Computed values

When BaLaCoO4 (I4mm) is calculated with r²SCAN, the lattice constant a is 3.781 Å, the lattice constant c is 13.91 Å, the density is 6.662 g/cm³ and the mean distance to the nearest neighbour is 2.138 Å.
When Sr2BiSbO6 (R-3, no. 148) (at 8 GPa) is calculated with r²SCAN, the lattice constant a is 5.920 Å, the lattice constant c is 13.85 Å, the density is 7.134 g/cm³, the mean distance to the nearest neighbour is 2.098 Å, the shortest distance from Bi to its first shell of neighbours is 2.286 Å and the longest distance from Bi to its first shell of neighbours is 2.286 Å.
We ran r²SCAN on Al3PSb2 (I-4m2, no. 119) (biaxial ε_∥ = -0.5%, (110) plane) and found that its lattice constant a is 4.202 Å, its lattice constant c is 17.73 Å, its density is 3.771 g/cm³, its mean distance to the nearest neighbour is 2.541 Å, its shortest distance from Al to its first shell of neighbours is 2.448 Å and its longest distance from Al to its first shell of neighbours is 2.634 Å.
We ran r²SCAN on Sc2InN3 (P21/m) and found that its lattice constant a is 5.566 Å, its lattice constant b is 3.239 Å, its lattice constant c is 7.903 Å, its density is 5.751 g/cm³, its mean distance to the nearest neighbour is 2.245 Å and its β of the conventional cell is 90.42 °.
When B19 VPt (Pmma, no. 51) is calculated with r²SCAN, the lattice constant a is 4.383 Å, the lattice constant b is 2.683 Å, the lattice constant c is 4.779 Å, the density is 14.54 g/cm³, the mean distance to the nearest neighbour is 2.666 Å and the shortest distance from Pt to another atom is 2.666 Å. Measurements on it find a = 4.42 Å (on the paper's own axes).
When LiTiRhPb (F-43m, no. 216) (at 10 GPa) is calculated with r²SCAN, the lattice constant a is 6.215 Å, the density is 10.09 g/cm³, the mean distance to the nearest neighbour is 2.691 Å, the shortest distance from Li to its first shell of neighbours is 2.691 Å, the longest distance from Li to its first shell of neighbours is 2.691 Å and the change in volume is -6.502 %.
We ran r²SCAN on ordered Cs0.5Li0.5CuBr2 (I222, no. 23) (ε_[100] = +1%, uniaxial) and found that its lattice constant a is 6.741 Å, its lattice constant b is 8.425 Å, its lattice constant c is 9.125 Å, its density is 3.759 g/cm³, its mean distance to the nearest neighbour is 2.480 Å and its shortest distance from Li to its first shell of neighbours is 2.559 Å.
When AcScTeO6 (P312, no. 149) (ε_[0001] = -1%, uniaxial) is calculated with HSE06, the lattice constant a is 5.374 Å, the lattice constant c is 5.251 Å, the density is 6.266 g/cm³, the mean distance to the nearest neighbour is 2.010 Å, the shortest distance from Ac to its first shell of neighbours is 2.536 Å and the longest distance from Ac to its first shell of neighbours is 2.536 Å.
We ran HSE06 on ordered Mg0.25Cd0.75S (C2/m, no. 12) and found that its lattice constant a is 12.65 Å, its lattice constant b is 3.813 Å, its lattice constant c is 6.612 Å, its density is 5.177 g/cm³, its mean distance to the nearest neighbour is 2.669 Å and its β of the conventional cell is 100.0 °.
We ran r²SCAN on AlGa2P2Sb (Cm) (-2% biaxial strain in the (100) plane) and found that its lattice constant a is 13.39 Å, its lattice constant b is 3.938 Å, its lattice constant c is 5.572 Å, its density is 4.348 g/cm³, its mean distance to the nearest neighbour is 2.393 Å and its shortest distance from Sb to its first shell of neighbours is 2.559 Å.
We ran r²SCAN on MgTi2O4 (Fd-3m, no. 227) and found that its lattice constant a is 8.454 Å, its density is 4.046 g/cm³, its mean distance to the nearest neighbour is 1.979 Å, its shortest distance from O to its first shell of neighbours is 1.952 Å and its longest distance from O to its first shell of neighbours is 2.046 Å. As measured, it has a = 8.474 Å (spinel, powder) and a density of 4.05 g/cm³ (spinel, pycnometry).
We ran r²SCAN on ordered PbSe0.25Te0.75 (R-3m, no. 166) and found that its lattice constant a is 4.558 Å, its lattice constant c is 44.62 Å, its density is 8.010 g/cm³ and its mean distance to the nearest neighbour is 3.205 Å.